r²SCAN run on CoNiGe (space group Pmc21) finished: lattice constant a = 3.772 Å, lattice constant b = 7.175 Å, lattice constant c = 5.021 Å, density = 9.299 g/cm³, mean distance to the nearest neighbour = 2.348 Å, shortest distance between two atoms = 2.314 Å
r²SCAN run on Ca4RhPd3 (space group P4/mmm, tetragonal) finished: lattice constant a = 4.904 Å, lattice constant c = 6.966 Å
HSE run on CsHO (space group Pnma, orthorhombic), K_Cs, on 1 of 16 sublattice sites finished: lattice constant a = 4.492 Å, lattice constant b = 4.380 Å, lattice constant c = 11.67 Å, mean distance from the doped site to its 11 nearest neighbours = 3.089 Å, change in volume per atom = -1.229 %
r²SCAN run on CsCr5S8 (space group C2/m) (remark: not the ground state) finished: lattice constant a = 18.09 Å, lattice constant b = 3.515 Å, lattice constant c = 8.857 Å; vs experiment: a = 17.915, b = 3.464, c = 8.732 Å (diffraction, on the paper's own axes)
r²SCAN run on Ga6Al2NP7 (space group Cm, monoclinic) finished: lattice constant a = 6.566 Å, lattice constant b = 3.790 Å, lattice constant c = 24.80 Å
r²SCAN run on Pd4AgSn (space group C2/m, monoclinic) finished: lattice constant a = 8.962 Å, lattice constant b = 3.887 Å, lattice constant c = 5.816 Å, density = 11.26 g/cm³, mean distance to the nearest neighbour = 2.795 Å, β of the conventional cell = 108.2 °
r²SCAN+D3(BJ) run on ZrMo2VS8 (space group Pmm2), Cl substituting for S (next to 2 Mo and 1 V), 1 in 16 finished: lattice constant a = 3.256 Å, lattice constant b = 12.15 Å, lattice constant c = 5.694 Å, mean distance from the doped site to its 3 nearest neighbours = 2.479 Å, change in volume per atom = 0.302 %
r²SCAN run on ordered Sc0.5In0.5N (space group Pmma, orthorhombic) finished: lattice constant a = 6.459 Å, lattice constant b = 3.249 Å, lattice constant c = 9.156 Å
r²SCAN run on CdHg5SeTe5 (space group P1, triclinic), Cl_Te (site 1 of 5), on 1 of 10 sublattice sites finished: lattice constant a = 4.653 Å, lattice constant b = 7.994 Å, lattice constant c = 12.15 Å, mean distance from the doped site to its 4 nearest neighbours = 3.142 Å, change in volume per atom = 1.323 %
r²SCAN run on rhombohedral germanium monotelluride, Ag_Ge, on 1 of 16 sublattice sites finished: lattice constant a = 4.157 Å, lattice constant c = 11.17 Å, mean distance from the doped site to its 6 nearest neighbours = 3.072 Å, change in volume per atom = -0.558 %
r²SCAN run on Zr6FeAs2 (space group P-62m, hexagonal) finished: lattice constant a = 7.522 Å, lattice constant c = 3.555 Å
r²SCAN run on Mg2CoH5 (magnesium cobalt hydride) (space group P4/nmm, tetragonal) finished: lattice constant a = 4.406 Å, lattice constant c = 6.520 Å; vs experiment: a = 4.463, c = 6.593 Å (Mg2CoH5 type)
r²SCAN run on PdSbF6 (space group Fm-3m), Pb substituting for Sb, 1 in 4 finished: lattice constant a = 8.520 Å, mean distance from the doped site to its 6 nearest neighbours = 2.340 Å, change in volume per atom = 2.788 %
r²SCAN run on Ca5Ge3 (space group I4/mcm), Pb substituting for Ge (8-fold site), 1 in 12 finished: lattice constant a = 7.720 Å, lattice constant c = 14.92 Å, mean distance from the doped site to its 8 nearest neighbours = 3.376 Å, change in volume per atom = 1.512 %
GGA-PBEsol run on SnGe7SeTe7 (space group P1, triclinic) finished: lattice constant a = 4.166 Å, lattice constant b = 7.403 Å, lattice constant c = 14.45 Å
r²SCAN run on La2Fe2Al2C (space group C2/m, monoclinic), Lu_La, on 1 of 8 sublattice sites finished: lattice constant a = 11.18 Å, lattice constant b = 4.156 Å, lattice constant c = 7.398 Å, mean distance from the doped site to its 2 nearest neighbours = 2.583 Å, change in volume per atom = -2.378 %
r²SCAN run on Cd2MnHgTe4 (space group Pmm2), Fe substituting for Mn, 1 in 4 finished: lattice constant a = 4.598 Å, lattice constant b = 9.177 Å, lattice constant c = 6.463 Å, mean distance from the doped site to its 4 nearest neighbours = 2.664 Å, change in volume per atom = -0.641 %
r²SCAN run on Fe2Ni5 (space group C2/c, monoclinic) finished: lattice constant a = 11.09 Å, lattice constant b = 4.292 Å, lattice constant c = 6.446 Å, density = 8.785 g/cm³, mean distance to the nearest neighbour = 2.448 Å, β of the conventional cell = 93.53 °
r²SCAN run on In5AlP4As2 (space group Pm), Sn substituting for Al, 1 in 4 finished: lattice constant a = 5.934 Å, lattice constant b = 4.191 Å, lattice constant c = 12.58 Å, mean distance from the doped site to its 4 nearest neighbours = 2.613 Å, change in volume per atom = 1.711 %
r²SCAN run on Ca3As2P (space group P-62m) finished: lattice constant a = 7.777 Å, lattice constant c = 5.858 Å
r²SCAN run on W2RuNi (space group P4/mmm, tetragonal) finished: lattice constant a = 3.814 Å, lattice constant c = 3.819 Å
r²SCAN run on Mg2ZrFeRh4 (space group P4/mmm, tetragonal), Sn_Mg (site 1 of 2), on 1 of 8 sublattice sites finished: lattice constant a = 4.390 Å, lattice constant c = 6.281 Å, mean distance from the doped site to its 8 nearest neighbours = 2.673 Å, change in volume per atom = 1.090 %
r²SCAN run on Ru2Si (space group Pnma, orthorhombic), Pd_Ru (site 2 of 2), on 1 of 16 sublattice sites finished: lattice constant a = 5.300 Å, lattice constant b = 3.990 Å, lattice constant c = 7.402 Å, mean distance from the doped site to its 13 nearest neighbours = 2.714 Å, change in volume per atom = 0.460 %
r²SCAN run on rutile-type calcium chloride finished: lattice constant a = 6.404 Å, lattice constant c = 4.166 Å